Computed values

compound	symmetry	case	observed	method	remark	result
rock salt boron nitride	-	-	BN (4-coordinate): bulk modulus = 369 GPa	r²SCAN	-	bulk modulus 399 GPa
Ba2Mn2Bi2O	P63/mmc	-	-	PBE	not the ground state; doubtful: it includes the strain energy of another functional's geometry	ΔE_f -0.84 eV atom⁻¹
K2Mn2O3 (potassium manganese oxide)	P2_1/c	-2.25% biaxial strain in (100), no Poisson relaxation	-	LDA	-	max. atomic spin moment m_s 4.688 μ_B
LiNbO3	Pm-3m	-	LiNbO3 (R3c): band gap = 4.0 eV (approximate value)	HSE06	-	computed energy band gap 2.96 eV
MoSiC2	P3m1	-	-	PBEsol	-	ΔE_f 0.21 eV atom⁻¹
In2GaAlP4 (indium gallium aluminum phosphide)	Pm	-	-	PET-OMAD-S (machine-learned potential)	-	ΔE_f -0.33 eV atom⁻¹
Cu2ScAlO4	P-3m1	-	-	MACE-MPA-0 (machine-learned potential)	-	arithmetic mean of the Voigt and Reuss shear moduli 49.47 GPa; E_Hill 132.3 GPa; elastic constant C11 196.4 GPa; elastic constant C12 74.97 GPa; elastic constant C13 87.50 GPa; elastic constant C33 387.2 GPa
Si2GeSn	P-4m2	+1% biaxial strain in (110), no Poisson relaxation	-	PET-MAD-S 1.6 (machine-learned potential)	without LO-TO splitting	ω_max(Γ) 370 cm⁻¹
ZrSe2 (zirconium diselenide)	P4_2/nmc	-	-	PBE	-	volume 24.3 Å³/atom
Ge4ScBi3Te10	Pm	+0.75% (001) biaxial strain	-	PET-OMAD-S (machine-learned potential)	-	volume 30.9 Å³/atom
Sn2SiGeTe8	Pmmm	-	-	MACE-MPA-0 (machine-learned potential)	doubtful: it relaxed to a cell whose proportions differ from the given one's by over 8%	ΔE_f 0.12 eV atom⁻¹
Ba2ZrSnO6 (barium zirconium tin oxide)	P4/mmm	+2.4% (001) biaxial strain	unstrained BaZr0.5Sn0.5O3 (alloy, Pm-3m): band gap = 4.2 eV (UV-vis diffuse reflectance at room temperature)	mBJ	-	computed lowest direct bandgap 3.560 eV
In2O (indium suboxide)	Pn-3m	-	-	r2SCAN+D4	-	volume 21.0 Å³/atom
YIn2AlN4 (yttrium indium aluminum nitride)	Pmm2	-	-	HSE06	doubtful: the step to a band edge, which was taken from another method's bands, may not hold here	computed energy band gap 1.14 eV
In2AlAs2Sb	Imm2	-	-	r²SCAN	-	electron band mass 0.04 m_e
hexagonal gallium nitride	-	+1% uniaxial deformation along [1-100]	-	PBEsol	-	lowest optical phonon frequency at Γ (imaginary shown as negative) 137.7 cm⁻¹
VNbSe4	P-6m2	-	-	vdW-DF-cx	-	electronic density of states near the Fermi level (within about 0.2 eV) 0.603 states/eV per atom; spin polarization near E_F -11.85 %; max. atomic spin moment m_s 0.872 μ_B
AlBN2	P-6m2	-	-	HSE06	-	computed energy band gap 3.65 eV
AuInTe2 (gold indium telluride)	P-6m2	-	-	LDA	-	electronic density of states near the Fermi level (within about 0.4 eV) 0.492 states/eV per atom
Zn7S4Se3	R3m	R3m order with 14% unlike pairs	-	PET-OMat-S+D3(BJ) (machine-learned potential)	-	ΔE_f -0.77 eV atom⁻¹
SiGe3C4	P-43m	ε = +2% along [001], all other strain components zero	-	r2SCAN+D3(BJ)	-	direction-averaged hole mass m_h (harmonic mean) 0.438 m_e; strain energy per atom 4.993 meV/atom; tension-positive uniaxial stress 7.109 GPa
P4S5	P21/m	at 1 GPa	P4S5 (P21/m) at ambient pressure: volume = 23.20 Å³/atom (diffraction)	r2SCAN+D3(BJ)	-	volume 21.5 Å³/atom
AuSbS2	C2/m	-	-	PBE+D3	-	volume 21.4 Å³/atom
K2TaSbO6	Fm-3m	-	-	AM05	-	bulk modulus 169 GPa